First-principles data

compound & space group & system & theory & remark & result & lab value \\
\hline
monoclinic ordered Hg$_{0.25}$Zn$_{0.75}$S & Cm, #8 & - & Stillinger-Weber (force field) & - & softest optical mode frequency at q = 0 (negative if unstable) 69.51 cm^-1 & - \\
tetragonal Al$_2$Ga$_2$InP$_5$ & I-4m2, #119 & - & HSE06 & - & softest optical mode frequency at q = 0 (negative if unstable) 70.89 cm^-1 & - \\
ScInN2 & P4/nmm & +1.5% biaxial strain in the (001) plane & r²SCAN & - & strain perpendicular to the (001) plane -1.204 % & - \\
CaTiGa & P4/nmm & on the lattice of CaScGa & r²SCAN & - & computed band-gap energy 0.0 eV & - \\
triclinic BrCl$_2$In & P1, #1 & - & LDA & doubtful: it includes the strain energy of another functional's geometry & energy relative to the composition-weighted average of InCl$_3$ and InBr$_3$ in their C2/m forms 1.810 meV per atom & - \\
hexagonal GeNi$_2$Sc$_2$Si & P-6m2, #187 & - & HSE06 & doubtful & density of states within about 0.2 eV of the Fermi energy 0.416 states/eV per atom & - \\
orthorhombic ordered Si$_{0.25}$Ge$_{0.75}$ & Imm2, #44 & - & GFN1-xTB (tight binding) & - & maximum zone-centre phonon frequency ω$_{max}$ of the modelled cell 323.4 cm^-1; enthalpy of mixing ΔH$_{mix}$ with respect to pure P63/mmc silicon and P63/mmc germanium -34.59 meV per atom & - \\
tetragonal C$_2$CuK & P4/mmm, #123 & - & HISS+SOC & - & electron effective mass 0.57 m_0 & - \\
monoclinic Ba$_3$Mg$_2$S$_6$Sr & Cm, #8 & - & PET-OMat-S (machine-learned potential) & - & V/N 28 Å³ per atom & - \\
hexagonal InO$_2$Pd & P6$_3$/mmc, #194 & - & optPBE-vdW & - & V/N 15 Å³ per atom & - \\
cubic Cl$_6$CsGeK & F-43m, #216 & - & r²SCAN & - & D$_{calc}$ 2.958 g/cm3; mean nearest-neighbour distance 2.593 Å; a-axis length 10.09 Å; average bond length from K to its 12 closest atoms 3.573 Å; average bond length from Cs to its 12 closest atoms 3.573 Å & - \\
Rb2ZrClI3Br2 & Cm & +3% uniaxial strain along [001], other dimensions held & HISS & - & computed band-gap energy 3.4 eV & - \\
triclinic Al$_2$Ga$_2$S$_2$SeTe$_3$ & P1, #1 & - & r²SCAN & - & average ε$_∞$ 6.466; n$_{avg}$ (long-wavelength limit, mean over directions) 2.543 & - \\
tetragonal Br$_4$CsH$_2$Rb & I422, #97 & on the lattice of CsRbH2Cl4 & HSE06 & - & computed direct gap E$_g$,dir 5.815 eV & - \\
orthorhombic Cu$_2$GeSSe$_2$ & Cmc2$_1$, #36 & -1.2% biaxial strain in the (010) plane & PBEsol & - & softest optical mode frequency at q = 0 (negative if unstable) 47.59 cm^-1 & - \\
tetragonal GeN$_4$SiZn$_2$ & I-4, #82 & - & r²SCAN & doubtful & hole eff. mass (directional harmonic avg.) 1.289 m_0 & - \\
cubic BaZrO3 & Pm-3m & - & r²SCAN & - & average ε$_∞$ 4.483; n$_{avg}$ (long-wavelength limit, mean over directions) 2.117; linear birefringence (e-ray index minus o-ray index) 0.000 & electronic permittivity 4 \\
orthorhombic AgAuCuTe$_4$V & P222, #16 & - & r2SCAN+SOC & - & energy relative to the composition-weighted average of Ag$_2$CuVTe$_4$ and Au$_2$CuVTe$_4$ in their P-42m forms -0.331 meV per atom & - \\
trigonal Al$_2$GaN$_3$ & P3m1, #156 & - & PBEsol & without LO-TO splitting & maximum zone-center phonon frequency (no LO-TO splitting) 774 cm^-1 & - \\
rhombohedral Al4C3 & R-3m & -2.4% uniaxial strain along [11-20] & PBEsol & without LO-TO splitting & maximum zone-center phonon frequency (no LO-TO splitting) 856 cm^-1 & unstrained Al4C3 (R-3m): highest zone-centre phonon 864.4 cm⁻¹ (powder, Raman) \\
hexagonal CSi$_2$Ti$_6$ & P-62m, #189 & - & MACE-MPA-0 (machine-learned potential) & without LO-TO splitting & maximum zone-center phonon frequency (no LO-TO splitting) 320 cm^-1 & - \\
AcRhH6 & R-3m & -2% biaxial strain in the (0001) plane & HSE06 & - & a-axis length 4.692 Å; lattice parameter c 12.26 Å; D$_{calc}$ 7.158 g/cm3; mean nearest-neighbour distance 1.759 Å; shortest Rh nearest-neighbour distance 1.637 Å; maximum distance from Rh to its first-shell neighbors 1.637 Å & - \\
ScSb3Se2Te4 & R3m & - & HSE06+D3(BJ) & - & computed direct gap E$_g$,dir 0.485 eV & - \\
ScHfAuZn & P4mm & - & PBEsol & - & incompressibility 115 GPa & - \\
monoclinic AlBiO$_3$ & C2/m, #12 & -1% biaxial strain in the (001) plane & evGW0@r2SCAN & - & computed band-gap energy 4.1 eV & - \\
monoclinic CrGaNb$_2$O$_8$ & C2/m, #12 & - & HSE06 & - & V/N 13 Å³ per atom & - \\
Ta2TiC3 & I4/mmm & - & PET-OMAD-S (machine-learned potential) & without LO-TO splitting & maximum zone-center phonon frequency (no LO-TO splitting) 722 cm^-1 & - \\
monoclinic Ag$_2$In$_2$S$_3$Se & Pm, #6 & - & HSE06 & - & energy relative to the composition-weighted average of AgInS$_2$ and AgInSe$_2$ in their Pmn21 forms -0.889 meV per atom & - \\
tetragonal Au$_4$Ti & I4/m, #87 & - & PBEsol & - & density of states within about 0.4 eV of the Fermi energy 0.736 states/eV per atom & - \\
LaSc2In3 & P4/mmm & on the lattice of LaY2In3 & PET-OMat-S (machine-learned potential) & - & softest optical mode frequency at q = 0 (negative if unstable) 55.60 cm^-1 & - \\
IrClBr$_{3}$ & Cc & - & PBEsol & - & total magnetic moment per atom 0.0 μ_B/atom & - \\
FrAlO2 & Fd-3m & - & PBEsol & - & softest optical mode frequency at q = 0 (negative if unstable) 81.60 cm^-1; average ε$_∞$ 3.595; n$_{avg}$ (long-wavelength limit, mean over directions) 1.896; linear birefringence (e-ray index minus o-ray index) 0.000 & - \\